| Formula | Symmetry | Case | Functional | Remark | Ionization energy [eV] | lab value |
|---|---|---|---|---|---|---|
| (112̄0)-oriented ferroelectric lithium tantalate surface | - | 10.4 Å film | LDA | - | 7.00 | - |
| (110)-oriented zinc-blende indium phosphide surface | - | 4.2 Å film | HSE06@PBE | - | 5.76 | ionisation energy = 5.85 eV ((110) face, photoemission) |
| (010)-oriented orthorhombic indium(I) iodide surface | Cmcm | 18.7 Å film | PBE+SOC | - | 4.77 | - |
| (112̄0)-oriented trigonal Cd₂HgSeTe₂ surface | P3m1 | 9.0 Å film | PBEsol+D3 | - | 5.26 | - |
| ordered Ba₀.₅Sr₀.₅O | - | (11-20) film, about 8 Å thick ({110} on the underlying cubic axes), with Pb for the outermost Ba | PBEsol | - | 4.02 | - |
| (101)-oriented tetragonal bismuth oxyselenide surface | I4/mmm | 7.5 Å film | HSE06@PBE | - | 5.36 | Bi2O2Se (I4/mmm): ionisation energy = 5.1 eV (n-type, valence band level) |
| 3R-MoS2 | R3m | sheet, 4 layers | HSE06@PBE | doubtful | 5.23 | MoS2 (2H monolayer, P63/mmc): ionisation energy = 6.02 eV (monolayer, UPS) |
| zinc-blende CdTe | F-43m | (110) surface, 6.9 Å film | HSE06@PBE | - | 5.64 | ionisation energy = 5.8 eV ((110) face) |
| (110)-oriented zinc-blende aluminum nitride surface | - | 7.7 Å film | r²SCAN | - | 5.63 | AlN (P63mc): ionisation energy = 9.5 eV (air-exposed epitaxial film, unchanged after sputter and anneal, synchrotron ARUPS) |
| trigonal platinum disulfide | P3̄m1 | sheet, 2 layers | HSEsol | - | 6.05 | - |
| (010)-oriented monoclinic ordered Na₀.₅Li₀.₅AlO₂ surface | C2/m | 5.7 Å film | PBEsol | - | 5.59 | - |
| BiSbI6 | R3 | sheet, 3 layers | PBE+D3(BJ) | - | 6.11 | - |